First-principles data

crystal	symmetry	case	observed	method	remark	result
CuBO2	I-42d, #122	Al-for-B substitution, sublattice concentration 1/10	-	DD-RSH-CAM	-	calculated largest eigenvalue gap in the neighborhood of the Fermi level 4.763 eV; calculated electronic gap between occupied and empty levels 4.763 eV
ZnAu2MgBa	I-4m2, #119	(100) facet, film 6.5 angstroms in thickness	-	HISS	-	calculated band gap 0.00 eV
NbVNi12In2	I4/mmm	-	-	PBEsol	-	N(E) within ~0.4 eV of EF 0.573 states/eV per atom; formation energy referenced to the P4/mmm phases of VNi6In and NbNi6In 3.339 meV/atom
Ge6S3SeTe2	P1	neutral Ge-on-S antisite (5-fold site), 24-atom cell	-	r2SCAN	-	calculated electronic gap between occupied and empty levels 0.000 eV
CdPb4Te5	-	(100)-oriented slab, slab thickness ca. 8 Å, Miller indices {322} in the underlying cubic lattice, S substitution at the outermost Te positions	-	HSE06	-	conduction band minimum below the vacuum level 3.92 eV
Ga2In2BAs5	Cm, #8	-	-	r2SCAN	-	formation energy from the elements -0.23 eV/atom
Co3B	Pnma	-	a = 5.221, b = 6.631, c = 4.408 Å (diffraction, on the paper's own axes), density = 8.13 g/cm³ (orthorhombic)	r2SCAN	-	unit-cell parameter a 5.111 Å; unit-cell edge length b 6.570 Å; length of lattice vector c 4.402 Å; density 8.431 g/cm³; mean NN distance 2.024 Å; smallest interatomic separation 2.015 Å
CaNi4O8	R-3m	Se substituting for O (site 1 of 2), 1 in 16	-	r²SCAN+rVV10	-	total magnetization of the cell 3.97 Bohr magnetons; largest atomic spin magnetic moment 1.691 Bohr magnetons
Pd2Te3	P-3m1, #164	(10-10) facet, film 7.1 angstroms in thickness	-	PBEsol	-	N(E) within ~0.2 eV of EF 0.349 states/eV per atom
Fe6PtPdNi2	P4mm	Cr substituting for Fe (site 3 of 6), 16.7% Cr	-	r2SCAN	-	N(E) within ~0.4 eV of EF 0.717 states/eV per atom; spin polarization around the Fermi energy -23.01 %; total magnetization of the cell 19.93 Bohr magnetons; largest atomic spin magnetic moment 3.239 Bohr magnetons
Ag3Au	Cmcm, #63	-	-	HSE06	-	calculated band gap 0.00 eV
SnTa2Se4	Imm2, #44	(100) facet, film 6.8 angstroms in thickness	-	r2SCAN	-	N(E) within ~0.2 eV of EF 0.316 states/eV per atom
InNi2Te	Pbcm, #57	(010) facet, film 10.2 angstroms in thickness	-	HSE12	-	N(E) within ~0.2 eV of EF 0.413 states/eV per atom
La3Si2C2	I4/mmm, #139	(100) facet, film 9.5 angstroms in thickness	-	PBEsol	-	work function 3.24 eV
AlAu2	Pnma, #62	(001) facet, film 17.7 angstroms in thickness	-	HSE06	-	N(E) within ~0.2 eV of EF 0.245 states/eV per atom
spinel VMg2O4	-	Cr-for-vanadium substitution, sublattice concentration 1/4	-	LDA	doubtful: it includes the strain energy of another functional's geometry	energy of substitution 1.88 eV
SrHN	I4mm, #107	(110) facet, film 13.2 angstroms in thickness	-	r²SCAN+SOC	-	conduction band minimum below the vacuum level 0.99 eV
In2CoZr3Hf3	P-62m, #189	-	-	MACE-MPA-0 (machine-learned potential)	-	formation energy from the elements -0.21 eV/atom
IrWHf2O8	Cmmm, #65	neutral O self-interstitial, 24 atoms per supercell, pure elements as reference	-	vdW-DF-cx	doubtful: it includes the strain energy of another functional's geometry	defect formation energy -1.57 eV
Cu2Ti	P6/mmm, #191	(10-10) facet, film 3.6 angstroms in thickness	-	r2SCAN	-	γ_surf 2.27 J/m²
Pd3In2As	Cmc21	(100) surface, 11.6 Å film	-	BEEF-vdW	doubtful: the cells may differ in a second way, such as a distortion that only some of them made, so their differences needn't come from the stated change	work function 4.44 eV
CuAl2-type In2Ag	-	Be-for-In substitution, sublattice concentration 1/16	-	PET-OMAD-S (machine-learned potential)	-	energy of substitution 1.34 eV
Cd8SeTe7	P3m1, #156	Bi-for-Te substitution (site 1 of 7), sublattice concentration 1/21	-	HSE06	doubtful	total magnetization of the cell 0.000 Bohr magnetons; largest atomic spin magnetic moment 0.000 Bohr magnetons
Cu3Nb4	Cmmm, #65	Ta-for-Nb substitution (15-fold site), sublattice concentration 1/16	-	HSE06	-	energy of substitution -0.07 eV